[r²SCAN] RhCuAs in F-43m: average volume per atom = 15.3 Å³ per atom
[LDA] tetragonal scheelite BiVO4 in I41/a: average volume per atom = 12.4 Å³ per atom; vs measured: BiVO4 (Pbcn): volume = 13.51 Å³/atom (diffraction)
[EAM (force field)] Ag2CuPd3 in P-3m1: average volume per atom = 15.3 Å³ per atom
[PBEsol] AgAs in P-3m1: average volume per atom = 21.3 Å³ per atom
[PBEsol] VSb4 in C2/c: average volume per atom = 25.7 Å³ per atom
[HSE06] LaBaTe2 in R-3m, -1% (0001) biaxial strain: average volume per atom = 37.4 Å³ per atom
[r2SCAN+D3(BJ)] In4Se3S in R3m, +2% biaxial strain in the (0001) plane: average volume per atom = 29.4 Å³ per atom
[LDA] 1T-titanium(IV) sulfide in P-3m1, +2% axial strain in the [11-20] direction: average volume per atom = 17.5 Å³ per atom; vs measured: unstrained TiS2 (P-3m1): volume = 18.96 Å³/atom (diffraction)